3R-AgInO2, biaxial ε∥ = +1%, (0001) plane by SCAN -> energy relative to the unstrained structure 1.188 meV atom⁻¹, ⟨σ∥⟩ (tension positive) 2.002 GPa
CaMg2As2 (P-3m1) by GGA-PBE -> hole effective mass (harmonic mean over directions) 0.235 m_0
cubic SrF2, biaxial ε∥ = -1.5%, (110) plane by PET-OMAD-S (machine-learned potential) -> lattice thermal conductivity at room temperature, averaged over x, y and z 8.881 W/mK, isotopically pure lattice thermal conductivity κ_pure at room temperature, averaged over x, y and z 8.894 W/mK [lab value: unstrained SrF2 (Fm-3m): thermal conductivity = 10.5 W/(m K) (260 K)]
CSi5 (I-4m2) by LDA -> ΔHf 0.24 eV per atom
gamma-TiAl, at p = 8 GPa by r²SCAN -> basal-plane resistivity due to electron-phonon scattering at room temperature 12.84 micro-ohm cm, c-axis resistivity due to electron-phonon scattering at room temperature 23.11 micro-ohm cm, electron-phonon coupling constant λ 0.379, electron mean free path at room temperature 6.678 nm [lab value: TiAl (phase not stated) at ambient pressure: resistivity = 48.5 μΩ cm (fused sample)]
InAuPdSn (P3m1) by r²SCAN -> min. optical phonon freq. at Γ (imag. as negative) 78.26 cm^-1, basal-plane resistivity due to electron-phonon scattering at room temperature 11.91 micro-ohm cm, c-axis resistivity due to electron-phonon scattering at room temperature 24.56 micro-ohm cm, electron-phonon coupling constant λ 0.731, electron mean free path at room temperature 7.798 nm
cristobalite-like BPO4 by GGA-PBEsol -> compression modulus 56 GPa [lab value: bulk modulus = 56 GPa (powder, high-pressure X-ray diffraction)]
zinc-blende AlP (F-43m) by PET-OMAD-S (machine-learned potential) -> longitudinal wave velocity of the polycrystalline aggregate 7.711 km s⁻¹, polycrystalline shear wave velocity 4.267 km s⁻¹, Debye temperature from elastic wave velocities 517.4 K [lab value: Debye temperature = 687 K (300 K)]
hcp Os, biaxial ε∥ = -1.6%, (0001) plane by GGA-PBEsol -> basal-plane resistivity due to electron-phonon scattering at room temperature 6.643 micro-ohm cm, c-axis resistivity due to electron-phonon scattering at room temperature 5.211 micro-ohm cm, electron-phonon coupling constant λ 0.394, electron mean free path at room temperature 9.611 nm [lab value: unstrained Os (P63/mmc): electron–phonon coupling constant = 0.39 (empirical, from tunnelling, Tc and specific heat); unstrained Os (hexagonal close packed, P63/mmc): resistivity = 9.5 μΩ cm (293 K)]
TaNbMo2 (P2/m) by optB86b-vdW -> calculated VBM–CBM gap 0.00 eV
MgCdSe2 (P3m1) by GGA-PBEsol -> ΔHf -0.89 eV per atom
CaSnF6 (Fm-3m) by HSE06@PBE -> calculated minimum direct energy gap 8.045 eV
wurtzite ZnS (P63mc), at 8 GPa by GGA-PBEsol -> GH 31.68 GPa, polycrystalline Young's modulus (Hill) 86.88 GPa, elastic stiffness coefficient c11 156.0 GPa, elastic stiffness coefficient c12 95.23 GPa, elastic stiffness coefficient c13 80.53 GPa [lab value: ZnS (P63mc) at ambient pressure: shear modulus = 33.3 GPa (single crystal), Young's modulus = 87.3 GPa (single crystal), C11 = 131.2 GPa; ZnS (wurtzite (2H), P63mc) at ambient pressure: C12 = 60 GPa (single crystal, 298 K), C13 = 45 GPa (single crystal, 298 K)]
D022 NbAl3 by GGA-PBE -> volume per atom 16.1 Å³ per atom
NbRu2Al (Fm-3m) by PET-OMAD-S (machine-learned potential) -> longitudinal wave velocity of the polycrystalline aggregate 6.532 km s⁻¹, polycrystalline shear wave velocity 3.674 km s⁻¹, Debye temperature from elastic wave velocities 500.8 K
T2-MgAl2C2 (P-3m1), -2% uniaxial strain along [11-20] by PET-OMat-S (machine-learned potential) -> energy relative to the unstrained structure 3.353 meV atom⁻¹, uniaxial stress σ (positive in tension) -4.957 GPa
rutile-type SiO2, +2% axial strain in the [110] direction by GGA-PBEsol -> energy relative to the unstrained structure 5.077 meV atom⁻¹, uniaxial stress σ (positive in tension) 10.16 GPa
TiTaCo6 (P-6m2) by r²SCAN (remark: without LO-TO splitting) -> highest Γ-point phonon frequency 311 cm^-1
rock-salt BaSe (Fm-3m), at 6 GPa by HSE06@PBE -> calculated minimum direct energy gap 2.601 eV [lab value: BaSe (NaCl type, Fm-3m) at ambient pressure: smallest direct gap = 3.66 eV (single crystal, 2 K, direct gap at X point)]
MgZn2Se3 (I-4m2) by GGA-PBEsol -> electron band mass 0.12 m_0
ScAl2N3 (I-4m2) by GGA-PBEsol -> lattice constant a 3.200 Å, cell parameter along the c axis 13.67 Å, calculated density 3.344 g/cc, ⟨dNN⟩ 1.942 Å, shortest bond length from Al to its first coordination sphere 1.917 Å, longest Al–neighbour distance in the first coordination sphere 1.920 Å
YIr2 (Fd-3m), in the unit cell of YAl2 by GGA-PBEsol -> density of states within about 0.2 eV of the Fermi energy 0.711 states/eV per atom, orientationally averaged unscreened plasma frequency 2.405 eV, directionally averaged resistivity–mean free path product 25.56 10⁻¹⁶ Ω m²
AlBP2 (P-4m2), in the unit cell of GaBP2 by GGA-PBEsol -> hole effective mass (harmonic mean over directions) 0.317 m_0
B2 IrAl (Pm-3m), at 10 GPa by MS2 -> average vF 5.087 10⁵ m/s